Computed values

Q: What does SevenNet-l3i5 (machine-learned potential) give for Ru4Co2CuNiAl4 (C2/m)?
A: The energy of formation is -0.35 eV per atom.

Task: estimate the PET-OMAD-S+D3(BJ) (machine-learned potential) result for YScInN3 (P3m1).
Answer: energy of formation -1.37 eV per atom

Task: estimate the DFT (PBEsol) result for InGa2AlP4 (Amm2).
Answer: energy of formation -0.38 eV per atom

Task: estimate the DFT (PBEsol) result for SnSiGeC (Imm2) (remark: doubtful: it includes the strain energy of another functional's geometry).
Answer: energy of formation 0.37 eV per atom

Q: What does PBE+D3 give for Al2NP (P3m1) (remark: doubtful: it includes the strain energy of another functional's geometry)?
A: The energy of formation is -0.70 eV per atom.

Q: What does PET-OMat-S (machine-learned potential) give for YCu2Ge2 (I4/mmm)?
A: The energy of formation is -0.52 eV per atom.

Q: What does MACE-MPA-0 (machine-learned potential) give for CaGa2Si2 (I4/mmm)?
A: The energy of formation is -0.16 eV per atom.

Task: estimate the DFT-LDA result for an isolated sheet of BiSbSe3 (R3m) (1 monolayer) (remark: doubtful: it includes the strain energy of another functional's geometry).
Answer: energy of formation -0.25 eV per atom

Task: estimate the PET-MAD-S 1.6 (machine-learned potential) result for Ge3Si3N8 (Pm).
Answer: energy of formation -0.74 eV per atom

Task: estimate the r2SCAN meta-GGA result for double perovskite Cs2NaScF6 (remark: doubtful: it includes the strain energy of another functional's geometry).
Answer: energy of formation -3.58 eV per atom

Q: What does MACE-MPA-0 (machine-learned potential) give for TaSbO5 (Cc)?
A: The energy of formation is -2.23 eV per atom.

Task: estimate the DFT (PBEsol) result for Nb8C3N3 (C222) (remark: doubtful: it includes the strain energy of another functional's geometry).
Answer: energy of formation -0.89 eV per atom

Task: estimate the DFT-LDA result for Co2ZrSi2 (I4/mmm).
Answer: energy of formation -0.86 eV per atom

Task: estimate the DFT (PBEsol) result for Zr2Ga (I4/mcm).
Answer: energy of formation -0.51 eV per atom
In the lab, it shows a formation enthalpy of -160.2 kJ/mol (powder, high-temperature direct synthesis calorimetry).

Task: estimate the DFT-LDA result for InGa2Al4PAs6 (Cm) (remark: doubtful: it includes the strain energy of another functional's geometry).
Answer: energy of formation -0.37 eV per atom

Task: estimate the WC result for HfIr3Co2RhAs4 (Amm2) (remark: doubtful: it includes the strain energy of another functional's geometry).
Answer: energy of formation -0.28 eV per atom

Task: estimate the optB88-vdW result for orthorhombic PtSi (Pnma) (remark: doubtful: it includes the strain energy of another functional's geometry).
Answer: energy of formation -0.54 eV per atom
Experimentally, PtSi (Pnma) has a formation enthalpy of -120 kJ/mol (298.15 K).

Task: estimate the DFT-LDA result for Al2O3 (R-3) (remark: doubtful: it includes the strain energy of another functional's geometry).
Answer: energy of formation -3.39 eV per atom
Measurements on Al2O3 (rhombohedral, R-3c) find a formation enthalpy of -1675.7 kJ/mol (298 K).

Q: What does PET-OMat-S (machine-learned potential) give for ZnSnAsP (Cc)?
A: The energy of formation is -0.19 eV per atom.

Task: estimate the PBE+D3(BJ) result for an isolated sheet of Ge2MoCrTe6 (R3) (1 monolayer).
Answer: energy of formation 0.04 eV per atom

Task: estimate the PBE+D3(BJ) result for Hf3ZrSe8 (P-3m1).
Answer: energy of formation -1.34 eV per atom

Task: estimate the r2SCAN meta-GGA result for Pb4S2SeTe (R3m) (remark: doubtful: it includes the strain energy of another functional's geometry).
Answer: energy of formation -0.63 eV per atom

Task: estimate the revTPSS result for YTaSi2 (Pmc21) (remark: doubtful: it includes the strain energy of another functional's geometry).
Answer: energy of formation -0.63 eV per atom

Q: What does r2SCAN meta-GGA give for SbGe2 (P2) (remark: doubtful: it includes the strain energy of another functional's geometry)?
A: The energy of formation is 0.35 eV per atom.